Computed values

With r2SCANh, we obtain for tetragonal Ba2TiSnO6 (P4/mmm, #123) (+2% biaxial strain in (001), no Poisson relaxation) a calculated lowest direct bandgap of 3.177 eV.
Calculations on NbWMo (P3m1) (-2% biaxial strain in the (0001) plane) with PBE yield a calculated energy band gap of 0.00 eV.
Calculations on orthorhombic Nb2Ti6Si7Ge (Pmmm, #47) (at 6 GPa) with PBEsol yield a volume of 14.1 Å3/atom.
Calculations on body-centered cubic lithium metal with PBE yield a DOS within ~0.2 eV of EF of 0.483 states/eV per atom, a mean Fermi velocity ⟨vF⟩ of 8.329 10⁵ m/s, a Voigt–Reuss–Hill shear modulus of 4.46 GPa, a VRH-averaged elastic modulus E of 12.10 GPa, a single-crystal elastic constant C11 of 15.20 GPa and a single-crystal elastic constant C12 of 13.63 GPa. Measurements on Li (Im-3m) find a shear modulus of 4.2 GPa (β (bcc, A2)), a Young's modulus of 11.7 GPa (bcc), a C11 of 13.5 GPa (bcc, 298 K) and a C12 of 11.4 GPa (bcc, 298 K).
Calculations on trigonal Sn2Ga2Te5 (P-3m1, #164) with rev-vdW-DF2 (remark: doubtful) yield a DOS within ~0.2 eV of EF of 0.480 states/eV per atom.
Calculations on NiAl (R-3m) (+1.5% biaxial strain in the (0001) plane) with PBEsol yield a volume of 12.5 Å3/atom. As measured, unstrained NiAl (Pm-3m) has a volume of 11.96 Å³/atom (diffraction).
With rSCAN, we obtain for tetragonal CaPd2As2 (I4/mmm, #139) (biaxially strained by -3% in the (001) plane) a volume of 18.4 Å3/atom.
With PBE+D3(BJ), we obtain for rhombohedral Bi3SbTe6 (R3m, #160) (biaxially strained by +2% in the (0001) plane) a strain energy Es of 5.085 meV atom⁻¹ and an average of the two in-plane principal stresses (tension taken as positive) of 1.226 GPa.
Calculations on orthorhombic zinc metasilicate (Pmn21, #31) with PBE (remark: without LO-TO splitting) yield a highest phonon wavenumber at q = 0 (without LO–TO splitting) of 1207 cm-1.
Calculations on cubic LuPdZnAl (F-43m, #216) with PBE yield a lowest optical phonon frequency at Γ (imaginary shown as negative) of 93.54 cm-1.
Calculations on CuAu-ordered AlGaAs2 (P-4m2, #115) (biaxially strained by -3% in the (110) plane) with PBE (remark: doubtful) yield an ε(0) of 13.6.
With PBE+D3(BJ), we obtain for an atomically thin sheet of Hg2Ga2SSe3 a DOS within ~0.2 eV of EF of 0.539 states/eV per atom.
With PBE, we obtain for tetragonal ScGaP2O8 (P-4, #81) (biaxially strained by -2% in the (001) plane) an electron effective mass m* of 0.69 m₀.
Calculations on brookite TiO2 (Pbca) (-3% uniaxial strain along [001]) with LDA (remark: doubtful) yield an electron effective mass m* of 1.61 m₀. Experimentally, unstrained TiO2 (anatase, I41/amd) has an electron mass of 1 m_e (single crystal).
Calculations on monoclinic Pd5Cu2 (C2/m, #12) with PBEsol yield a calculated energy band gap of 0.00 eV.
Calculations on monoclinic CsRbGa6 (Cm, #8) (+5.4% [010]/[100] shear strain) with PBEsol yield a nearest-neighbor distance averaged over all atoms of 2.798 Å, a shortest Rb–neighbor distance in the first coordination shell of 3.517 Å and a first-shell Rb bond distance (max.) of 4.238 Å.
Calculations on HfSnS4 (P3m1) (+1.5% shear strain between [1-100] and [11-20]) with r2SCAN+D3(BJ) yield a nearest-neighbor distance averaged over all atoms of 2.542 Å, a shortest S–neighbor distance in the first coordination shell of 2.531 Å and a first-shell S bond distance (max.) of 2.573 Å.
Calculations on tetragonal Pb3SnTi2O9 (P4mm, #99) with PBE yield a bulk modulus B0 of 68 GPa.
With PBEsol, we obtain for rhombohedral double perovskite Ba2BiSbO6 (biaxially strained by -1.6% in the (10-10) plane) (remark: without LO-TO splitting) a highest phonon wavenumber at q = 0 (without LO–TO splitting) of 667 cm-1.
With PBE, we obtain for hexagonal ZrVS4 (P-6m2, #187) (biaxially strained by +0.5% in the (0001) plane) a net magnetic moment μ of 0.13 μB per atom.
Calculations on monoclinic carbon dioxide (C2/c, #15) with HSE06@PBE yield a calculated energy band gap of 9.26 eV.
With PBE+D3(BJ), we obtain for rhombohedral Sn3SSe5 (R3, #146) (biaxially strained by +0.75% in the (0001) plane) an a of 6.651 Å, a unit-cell parameter c of 17.79 Å, a density of 5.724 g/cm3, a nearest-neighbor distance averaged over all atoms of 2.679 Å, a shortest Sn–neighbor distance in the first coordination shell of 2.618 Å and a first-shell Sn bond distance (max.) of 2.744 Å.
Calculations on PdNi3Si4 (Pm) with PET-OMat-S (machine-learned potential) yield a Voigt–Reuss–Hill shear modulus of 61.44 GPa and a VRH-averaged elastic modulus E of 163.2 GPa.
Calculations on Cs2LiSbI6 (Fm-3m) (+1.5% biaxial strain in the (001) plane, other dimensions held) with PBEsol (remark: doubtful) yield a hole eff. mass (directional harmonic avg.) of 0.874 m₀.